{"compound": "Au2Zn2In", "space_group": "P4/mbm", "system": "(100) surface, 11.7 Å film", "method": "SG4", "DOS within ~0.2 eV of EF [states/eV per atom]": 0.344}
{"compound": "CoNi2", "space_group": "Immm, no. 71", "system": "(001) slab, 11.0 Å film", "method": "DFT (PBEsol)", "work function [eV]": 4.7}
{"compound": "MgLa2GeO6", "space_group": "R-3", "system": "As substituting for O, 1 in 18", "method": "hybrid DFT (HSE06)", "calculated max. energy gap near EF [eV]": 1.544, "calculated highest occupied to lowest unoccupied eigenvalue gap [eV]": 0.000}
{"compound": "SrTe", "space_group": "P63/mmc, no. 194", "system": "(10-10) slab, 15.9 Å film", "method": "DFT (LDA)", "remark": "doubtful: it includes the strain energy of another functional's geometry", "surface energy γ [J/m2]": 0.5}
{"compound": "La2AsTe", "space_group": "R-3m, no. 166", "system": "(10-10) slab, 11.4 Å film", "method": "DFT (r2SCAN)", "average nearest-neighbor distance [Å]": 2.999, "slab thickness between the outermost nuclei [Å]": 12.11, "closest atom–atom distance [Å]": 2.822}
{"compound": "RaCd2As2", "space_group": "P-3m1", "method": "DFT (r2SCAN)", "a-axis lattice constant [Å]": 4.580, "unit cell dimension c [Å]": 7.939}
{"compound": "Li2TlAsS4", "space_group": "I-42m, no. 121", "system": "(100) slab, 9.9 Å film", "method": "TM", "remark": "doubtful: it includes the strain energy of another functional's geometry", "surface energy γ [J/m2]": 0.3}
{"compound": "Pd2AgSn2", "space_group": "P-3m1, no. 164", "system": "(10-10) slab, 7.8 Å film", "method": "DFT (LDA)", "calculated band-gap energy [eV]": 0.0}
{"compound": "NaC", "space_group": "Immm, no. 71", "system": "(010) slab, 13.5 Å film", "method": "DFT (PBEsol)", "electron affinity [eV]": 2.2}
{"compound": "AgCuHgGeTe4", "space_group": "I-4", "system": "neutral Te-on-Ge antisite, 32-atom cell, from the pure elements", "method": "hybrid DFT (HSE06)", "remark": "doubtful: it includes the strain energy of another functional's geometry", "E_form [eV]": 1.7}
{"compound": "Ti6Co2NiPd3", "space_group": "Cmmm", "method": "r2SCAN+rVV10", "DOS within ~0.4 eV of EF [states/eV per atom]": 1.125}
{"compound": "Y3NiZn2Al3", "space_group": "P-62m, no. 189", "method": "DFT (r2SCAN)", "DOS within ~0.2 eV of EF [states/eV per atom]": 0.602}
{"compound": "Y2Sc6O", "space_group": "Fm-3m, no. 225", "method": "DFT (r2SCAN)", "DOS within ~0.4 eV of EF [states/eV per atom]": 1.451}
{"compound": "Au7Ag6", "space_group": "R-3m, no. 166", "system": "(10-11) slab, 9.3 Å film", "method": "DFT (PBEsol)", "work function [eV]": 4.7}
{"compound": "Sr5CaZn6", "space_group": "C2/m, no. 12", "method": "DFT (PBEsol)", "DOS within ~0.4 eV of EF [states/eV per atom]": 0.687}
{"compound": "AlB2-type VB2", "space_group": "P6/mmm", "system": "La substituting for V, 1 in 8", "method": "DFT (r2SCAN)", "DOS within ~0.4 eV of EF [states/eV per atom]": 0.451}
{"compound": "MnBr2", "space_group": "P63mc", "system": "neutral Mn vacancy, 24-atom cell", "method": "hybrid DFT (HSE06)", "calculated max. energy gap near EF [eV]": 2.790, "calculated highest occupied to lowest unoccupied eigenvalue gap [eV]": 0.000, "total spin moment ms of the cell [μ_B]": 33, "highest spin magnetic moment among all atomic sites [μ_B]": 4.566, "experiment": "MnBr2 (P-3m1): band gap 4.4 eV (film, 1 layer, 1.7 K, scanning tunnelling spectroscopy)"}
{"compound": "Ba4SnP", "space_group": "P4/mmm", "system": "neutral Sn vacancy, 24-atom cell, from the pure elements", "method": "DFT (PBEsol)", "E_form [eV]": 2.5}
{"compound": "ordered Ba0.5Sr0.25Ca0.25", "space_group": "F-43m, no. 216", "system": "Cd_Ca defect, 1 in 8", "method": "PET-OMat-S (machine-learned potential)", "substitutional energy [eV]": -0.1}
{"compound": "SrMg8Zn4", "space_group": "I4/mmm, no. 139", "method": "DFT (r2SCAN)", "a-axis lattice constant [Å]": 9.803, "unit cell dimension c [Å]": 5.620}
{"compound": "NbVMo2Se6Te2", "space_group": "Imm2", "method": "TASK", "net spin moment [μB/atom]": 0.2}
{"compound": "LiSrP", "space_group": "P63/mmc", "system": "(11-20) surface, 10.9 Å film", "method": "hybrid DFT (HSE06)", "electron affinity [eV]": 2.2}
{"compound": "HfZrTa2Si2", "system": "(100) film, about 8 Å thick, with Mo for the outermost Ta", "method": "DFT (LDA)", "net spin moment [μB/atom]": 0.0}
{"compound": "Ba2ZrRhO6", "space_group": "Fm-3m, no. 225", "system": "Hf_Zr defect, 1 in 4", "method": "mBEEF", "DOS within ~0.4 eV of EF [states/eV per atom]": 0.385, "spin polarisation in the vicinity of the Fermi level [%]": -51.85, "total spin moment ms of the cell [μ_B]": 3.998, "highest spin magnetic moment among all atomic sites [μ_B]": 0.563}